DFT results

At the r2SCAN+U level, Ni5O6 (space group C2/m, #12) shows a calculated Eg (direct) of 0.67 eV. At the HSE06 hybrid DFT level, Sr2GdMoO6 (space group P21/c) shows a calculated Eg (direct) of 1.31 eV. According to HSE06 hybrid DFT, NaGdS2 (sodium gadolinium sulfide) (space group R-3m, #166) has a calculated Eg (direct) of 3.24 eV and a bandgap calculated with spin–orbit coupling (SOC) of 3.20 eV. Experiment gives NaGdS2 (R-3m) a band gap of 3.76 eV (doped, band edge in photoluminescence excitation). At the HSE06 hybrid DFT level, Cs6Ge2O7 (space group P21/c, #14) shows a calculated Eg (direct) of 4.65 eV. At the HSE06 hybrid DFT level, SnHgAg2Se2S2 (space group Pc, #7) shows a calculated Eg (direct) of 1.00 eV, a D_calc of 5.89 g cm⁻³ and a ΔE vs. competing phases of -3 meV per atom. At the r2SCAN+rVV10 level, YLiGe (space group F-43m, #216) shows a calculated Eg (direct) of 0.90 eV. According to HSE06 hybrid DFT, WBaTeO5F2 (space group P21/c, #14) has a calculated Eg (direct) of 4.55 eV. According to HSE06 hybrid DFT, NbInO3 (space group R-3, #148) has a calculated Eg (direct) of 2.75 eV, a bandgap calculated with spin–orbit coupling (SOC) of 2.23 eV, a D_calc of 4.46 g cm⁻³ and a ΔE vs. competing phases of 53 meV per atom. At the r2SCAN meta-GGA level, anatase-type tantalum oxynitride shows a calculated Eg (direct) of 2.35 eV. Measurements on TaON (C2/m) find a smallest direct gap of 2.59 eV (powder, optical). According to r2SCAN meta-GGA, TaNdRa2O6 (space group Fm-3m, #225) (remark: 4f levels left out) has a calculated Eg (direct) of 3.97 eV. At the HSE06 hybrid DFT level, NaH2AsO4·H2O (space group P21/m, #11) shows a calculated Eg (direct) of 6.17 eV. At the HSE06 hybrid DFT level, BaMgTe2 (space group Pnma) shows a calculated Eg (direct) of 2.02 eV and a bandgap calculated with spin–orbit coupling (SOC) of 1.87 eV. According to HSE06 hybrid DFT, K4GeSe4 (space group P-421c) has a calculated Eg (direct) of 2.96 eV and a bandgap calculated with spin–orbit coupling (SOC) of 2.88 eV. When K4GeSe4 (cubic) is measured, the band gap is 2.46 eV. At the HSE06 hybrid DFT level, GaSc3O6 (space group R-3, #148) shows a calculated Eg (direct) of 6.37 eV. According to HSE06 hybrid DFT, Al4GeO8 (space group C2/m, #12) has a calculated Eg (direct) of 6.05 eV, a bandgap calculated with spin–orbit coupling (SOC) of 5.99 eV, a D_calc of 4.00 g cm⁻³ and a ΔE vs. competing phases of 13 meV per atom. In experiments on Al4GeO8 (phase not stated), the density is 3.63 g/cm³. According to HSE06 hybrid DFT, Ag2Ta4O11 (space group R-3c) has a calculated Eg (direct) of 4.20 eV and a bandgap calculated with spin–orbit coupling (SOC) of 4.10 eV. When it is measured, the band gap is 3.9 eV (powder). At the HSE06 hybrid DFT level, Ag2Ca3Cl8 (space group C2/m, #12) shows a calculated Eg (direct) of 4.87 eV. According to HSE06 hybrid DFT, thortveitite-type Sc2Ge2O7 (space group C2/m) has a calculated Eg (direct) of 6.31 eV and a bandgap calculated with spin–orbit coupling (SOC) of 6.28 eV. At the HSE06 hybrid DFT level, MoErO4Br (space group P-1, #2) (remark: 4f levels left out) shows a calculated Eg (direct) of 3.27 eV. According to r2SCAN+rVV10, Hg2MgSe3 (space group Imm2, #44) has a calculated Eg (direct) of 0.49 eV. According to HSE06 hybrid DFT, WV6BiSr4O22 (space group P1, #1) has a calculated Eg (direct) of 0.75 eV. According to HSE06 hybrid DFT, ordered CdSe0.5S0.5 (space group P3m1, #156) has a calculated Eg (direct) of 1.69 eV, a bandgap calculated with spin–orbit coupling (SOC) of 1.57 eV, a D_calc of 5.13 g cm⁻³ and a ΔE vs. competing phases of 8 meV per atom. At the HSE06 hybrid DFT level, BaP2 (space group P21/c, #14) shows a calculated Eg (direct) of 1.12 eV and a bandgap calculated with spin–orbit coupling (SOC) of 1.12 eV. According to HSE06 hybrid DFT, GaCaH5 (space group P21, #4) has a calculated Eg (direct) of 5.33 eV and a bandgap calculated with spin–orbit coupling (SOC) of 5.25 eV. At the HSE06 hybrid DFT level, Zn5SeS4 (space group I-4) shows a calculated Eg (direct) of 3.06 eV, a bandgap calculated with spin–orbit coupling (SOC) of 3.01 eV, a D_calc of 4.31 g cm⁻³ and a ΔE vs. competing phases of 5 meV per atom. At the HSE06 hybrid DFT level, HgCu2SiSe2S2 (space group C2, #5) shows a calculated Eg (direct) of 1.23 eV and a bandgap calculated with spin–orbit coupling (SOC) of 1.22 eV. According to HSE06 hybrid DFT, Mo2EuCsO8 (space group Pccm, #49) has a calculated Eg (direct) of 3.16 eV. According to HSE06 hybrid DFT, defect chalcopyrite cadmium thiogallate has a calculated Eg (direct) of 3.27 eV, a bandgap calculated with spin–orbit coupling (SOC) of 3.24 eV, a D_calc of 3.90 g cm⁻³ and a ΔE vs. competing phases of -30 meV per atom. In experiments on it, the smallest direct gap is 3.25 eV (thiogallate, 300 K, forbidden transition, optical), the band gap is 3.4 eV (indirect, optical absorption) and the density is 4.03 g/cm³ (defect chalcopyrite). According to HSE06 hybrid DFT, rhombohedral perovskite AlBiO3 has a calculated Eg (direct) of 4.22 eV, a D_calc of 8.49 g cm⁻³ and a ΔE vs. competing phases of 70 meV per atom. Experiment gives AlBiO3 (R3c) a density of 8.201 g/cm³ (perovskite, from unit-cell volume). At the HSE06+D3 level, Pb3SrS4 (space group Cmmm, #65) shows a calculated Eg (direct) of 1.06 eV, a D_calc of 6.78 g cm⁻³ and a ΔE vs. competing phases of 12 meV per atom. At the HSE06 hybrid DFT level, SnTi3O8 (space group Immm, #71) shows a calculated Eg (direct) of 3.44 eV, a bandgap calculated with spin–orbit coupling (SOC) of 3.44 eV, a D_calc of 5.03 g cm⁻³ and a ΔE vs. competing phases of 50 meV per atom. At the HSE06 hybrid DFT level, V4Ba3O13 (space group C2/c, #15) shows a calculated Eg (direct) of 4.62 eV.